Simulation summary

Task: estimate the GGA-PBE result for Ge₆PbSn [Pm] (biaxially strained by +2% in the (100) plane).
Answer: a 7.359 Å, cell length b 4.353 Å, c lattice constant 7.601 Å, crystallographic density Dx 5.527 g/cm^3, average nearest-neighbor distance 2.577 Å and shortest Pb nearest-neighbour distance 2.716 Å

Q: What does r²SCAN give for BC₂V [P3m1]?
A: The a is 2.899 Å, the c lattice constant is 9.956 Å, the crystallographic density Dx is 3.931 g/cm^3 and the average nearest-neighbor distance is 1.763 Å.

Q: What does GGA-PBE give for ordered W₀.₅Mo₀.₅Al₅ [P312] (under an applied pressure of 4 GPa)?
A: The a is 4.858 Å, the c lattice constant is 8.801 Å, the crystallographic density Dx is 5.073 g/cm^3, the average nearest-neighbor distance is 2.727 Å, the shortest W nearest-neighbour distance is 2.730 Å and the maximum distance from W to its first-shell neighbors is 2.805 Å.

Q: What does GGA-PBEsol give for CoNi₂Pd [Pmm2] (biaxially strained by -2.4% in the (010) plane)?
A: The a is 2.500 Å, the cell length b is 4.172 Å, the c lattice constant is 4.323 Å, the crystallographic density Dx is 10.42 g/cm^3, the average nearest-neighbor distance is 2.463 Å and the shortest Ni nearest-neighbour distance is 2.430 Å.

Q: What does GGA-PBEsol give for Co₃Ge₂SiTi₃ [P-62m] (biaxially strained by -4.5% in the (0001) plane)?
A: The a is 5.804 Å, the c lattice constant is 3.825 Å, the crystallographic density Dx is 7.346 g/cm^3, the average nearest-neighbor distance is 2.380 Å, the shortest Ti nearest-neighbour distance is 2.564 Å and the maximum distance from Ti to its first-shell neighbors is 2.957 Å.

Task: estimate the r²SCAN result for barium triselenide [P-42₁m] (biaxially strained by +1.5% in the (001) plane).
Answer: a 7.465 Å, c lattice constant 4.240 Å, crystallographic density Dx 5.260 g/cm^3, average nearest-neighbor distance 2.640 Å, shortest Ba nearest-neighbour distance 3.405 Å and maximum distance from Ba to its first-shell neighbors 4.240 Å
Measurements on unstrained BaSe3 (BaS3 type, P-421m) find a density of 5.52 g/cm³ (X-ray powder diffraction). Measurements on unstrained BaSe3 (P-421m) find a = 7.28, c = 4.25 Å (diffraction).

Q: What does GGA-PBE give for CdMg₂O₅Zn₂ [R3m]?
A: The a is 3.323 Å, the c lattice constant is 41.25 Å, the crystallographic density Dx is 4.694 g/cm^3, the average nearest-neighbor distance is 2.008 Å, the shortest Cd nearest-neighbour distance is 2.178 Å and the maximum distance from Cd to its first-shell neighbors is 2.234 Å.

Q: What does GGA-PBE give for CdHg₅Te₆ [C2]?
A: The a is 21.99 Å, the cell length b is 4.835 Å, the c lattice constant is 7.979 Å, the crystallographic density Dx is 7.749 g/cm^3, the average nearest-neighbor distance is 2.749 Å and the lattice angle β of the conventional cell is 108.1 °.